compound & symmetry & case & expt. & method & remark & net moment [μB/atom] \\
\hline
ZrMnCoGe & No. 216 & on the lattice of TiMnCoGe & - & WC & - & 0.0 \\
HfFe$_{5}$ & No. 216 & +1.2% uniaxial strain along [110] & - & PBEsol & - & 1.7 \\
Fe$_{6}$ZnGe & No. 123 & - & - & AM05 & - & 1.8 \\
Heusler MnNi$_{2}$Sb & No. 225 & - & saturation moment per atom 0.925 μB (low-temperature magnetization) & LDA (VWN) & - & 1.0 \\
NaPVO4 & I-4 & - & - & LDA & - & 0.4 \\
VMn2Ga & I4/mmm & - & VMn2Ga (Fm-3m): saturation moment per atom 0.45 μB (polycrystal, 5 K, SQUID VSM magnetisation) & r2SCAN & doubtful & 1.1 \\
MgRuGe$_{2}$O$_{6}$ & No. 12 & on the lattice of MgRuPb2O6 & - & PBEsol & - & 0.1 \\
Cu2Sb-type manganese aluminum germanide & No. 129 & - & saturation moment per atom 0.567 μB (Cu2Sb type) & HSE06 & - & 1.2 \\